Calculated properties

compound	space group	system	method	remark	result	lab value
germanium monotelluride	-	ultrathin sheet	SCAN	-	ionization energy 4.08 eV	-
orthorhombic In3Al3P5As	Pmm2	-	DFT (PBE)	-	hole effective mass (harmonic mean over directions) 0.259 m_0	-
gallium(III) arsenide	-	keeping the GaP lattice	DFT (PBEsol)	without LO-TO splitting	ω_max(Γ) 305 cm^-1	unstrained GaAs (F-43m): highest zone-centre phonon = 269 cm⁻¹ (far-infrared ellipsometry)
zinc(II) selenide	-	-	SevenNet-0+D3(BJ) (machine-learned potential)	-	average volume per atom 22.7 Å³/atom	volume = 22.76 Å³/atom (diffraction)
hexagonal diamond silicon	P6_3/mmc	under uniaxial strain of -0.5% in the [1-100] direction	GW (G₀W₀@PBE)	-	calculated lowest direct band-gap energy E_dir 1.644 eV	unstrained Si (phase not stated): smallest direct gap = 3.4 eV (4.2 K, at Γ point)
chalcopyrite AgGaSe2	I-42d	-	DFT (r2SCAN)	-	elastic stiffness coefficient c33 67.81 GPa; elastic stiffness coefficient c44 20.93 GPa; Poisson's ratio ν_H in the Hill approximation 0.363; longitudinal wave speed c_L in a polycrystal 3.818 km s⁻¹; polycrystalline shear wave velocity 1.771 km s⁻¹; Debye characteristic temperature from elastic data 203.5 K	C33 = 70.7 GPa (inelastic neutron scattering), C44 = 21.2 GPa (inelastic neutron scattering), Debye temperature = 156 K (chalcopyrite)
rhombohedral In6GaP7	R3m	-	SevenNet-0 (machine-learned potential)	-	Hill shear modulus 29.18 GPa; E_Hill 74.88 GPa; elastic stiffness coefficient c11 97.43 GPa; elastic stiffness coefficient c12 38.35 GPa; elastic stiffness coefficient c13 35.85 GPa; elastic stiffness coefficient c33 102.6 GPa	-
trigonal TiMoCN	P3m1	under uniaxial strain of +1% in the [1-100] direction	DFT (PBE)	-	mean ε_trans -0.194 %	-
B20 nickel monosilicide	P2_13	-	DFT (PBEsol)	-	ΔH_f -0.51 eV per atom	NiSi (Pnma): formation enthalpy = -85.772 kJ/mol
monoclinic GeSi11	Cm	-1.6% (001) biaxial strain	HSE06@PBE	-	calculated bandgap energy 0.76 eV	-
Na2NiAlF7	Imma	+2.4% shear strain between [100] and [001]	DFT (PBEsol)	-	highest spin moment of any atom 1.648 μ_B; elastic strain energy 0.676 meV atom⁻¹; shearing stress (τ) 0.739 GPa	unstrained Na2NiAlF7 (phase not stated): ordered moment = 1.1 μB (for Ni, 4.2 K, neutron diffraction)
KF	Fm-3m	-	SCAN	-	average volume per atom 18.6 Å³/atom	volume = 19.11 Å³/atom (diffraction)
monoclinic Co2PtNiSi4	Pm	-	MACE-MPA-0 (machine-learned potential)	-	K_0 182 GPa	-
tetragonal LaScAl2O6	I-42m	at a pressure of 1.5 GPa	DFT (r2SCAN)	-	hole effective mass (harmonic mean over directions) 1.060 m_0	-
orthorhombic Sn3SSe2	Immm	-	DFT (PBE)	-	ΔH_f -0.42 eV per atom	-
cubic tricobalt tetroxide	-	-	DFT (LDA)	-	calculated bandgap energy 0.00 eV	-
orthorhombic PdSn4	Ccce	-	PET-MAD-S 1.6 (machine-learned potential)	-	ΔH_f -0.15 eV per atom	formation enthalpy = -135 kJ/mol
orthorhombic Au2GeS3	Imm2	-	DFT (r2SCAN)	doubtful: it relaxed to a cell whose proportions differ from the given one's by over 8%	average volume per atom 23.1 Å³/atom	-
trigonal Cd2SeTe	P3m1	-	SCAN	doubtful: it includes the strain energy of another functional's geometry	ΔE (vs. P-4m2 phase) 6.08 meV atom⁻¹	-
orthorhombic ScNbSn4	F222	-	PET-OMAD-S (machine-learned potential)	-	average volume per atom 21.3 Å³/atom	-
tetragonal Y2Ga3N5	I4/mmm	-	DFT (PBEsol)	-	m_e* 0.22 m_0	-
tetragonal Pt2NCl	P-4m2	-1.6% (001) biaxial strain	DFT (PBEsol)	-	average volume per atom 14.8 Å³/atom	-
AgAuS	Cmcm	+0.75% biaxial strain in the (001) plane	PBE0@PBE	-	calculated bandgap energy 1.91 eV	-
tetragonal MgCdTe2	P-4m2	-	DFT (PBEsol)	-	calculated bandgap energy 1.42 eV	-
trigonal HfSSe	P-3m1	at a pressure of 2 GPa	DFT (r2SCAN)	-	calculated lowest direct band-gap energy E_dir 1.289 eV	-
rhombohedral bismuth	R-3m	-	PBE+D3(BJ)	-	average volume per atom 34.5 Å³/atom	volume = 35.07 Å³/atom (78 K, diffraction)
rhombohedral Zn2SnGeO6	R3	+0.75% (0001) biaxial strain	DFT (r2SCAN)	doubtful: it includes the strain energy of another functional's geometry	elastic strain energy 7.159 meV atom⁻¹	-
orthorhombic PbSi3C3Sn	Pmm2	-	DFT (PBE)	-	ρ_calc 6.056 g cm⁻³; avg. NN distance r_NN 2.098 Å; lattice parameter a 3.166 Å; cell length b 7.763 Å; c 4.978 Å; average distance from the Pb site to its 4 nearest neighbors 2.824 Å	-
trigonal Ge3Si	P3m1	-1.2% (0001) biaxial strain	GFN1-xTB (tight binding)	-	lowest q = 0 optical phonon frequency ν_opt (minus sign if imaginary) 44.06 cm^-1	-
Na2NiAs2	Cmcm	-	DFT (PBE)	-	average volume per atom 21.4 Å³/atom	-
CoCrS2Cl2	-	ultrathin sheet	PBEsol+U	-	magnetization M 0.83 μB/atom	-
rock salt lithium bromide	Fm-3m	-	DFT (PBE)	without LO-TO splitting	ω_max(Γ) 143 cm^-1	LiBr (Fm-3m): highest zone-centre phonon = 171 cm⁻¹ (film, 295 K, far-infrared transmission minimum)